DFT results

According to DFT (PBEsol), W (under uniaxial strain of -1.5% in the [110] direction) has an average volume per atom of 15.6 A^3/atom. In experiments on unstrained W (Im-3m), the volume is 15.85 Å³/atom (298 K, diffraction).

At the PET-OMat-S (machine-learned potential) level, Np1 Pt1 (Cmcm, no. 63) (ε_biax = +2% in the (001) plane) shows an average volume per atom of 22.8 A^3/atom.